Simulation summary

Within DFT-PBEsol, C15 ZrCr2 is found to have a lattice constant a of 7.051 Å. Measurements on ZrCr2 (Fd-3m) find a = 7.204 Å (C15).
dolomite (CaMg(CO3)2) was studied in vdW-DF2, where its lattice constant a equals 4.886 Å and its lattice constant c equals 16.220 Å. Experimentally, CaMg(CO3)2 (R-3) has a = 4.81, c = 16.01 Å (dolomite).
Ba4B11O20F (space group Cmc21) was studied in MS2, where its lattice constant a equals 18.837 Å, its lattice constant b equals 10.724 Å and its lattice constant c equals 8.640 Å. In the lab, Ba4B11O20F (Cmc21) shows a = 18.811, b = 10.715, c = 8.603 Å (296 K, diffraction, on the paper's own axes).
Within DFT (r2SCAN), orthorhombic SiSe2 is found to have a lattice constant a of 6.247 Å, a lattice constant b of 9.992 Å and a lattice constant c of 5.876 Å. As measured, it has a = 5.76, b = 6.03, c = 9.76 Å (diffraction, on the paper's own axes).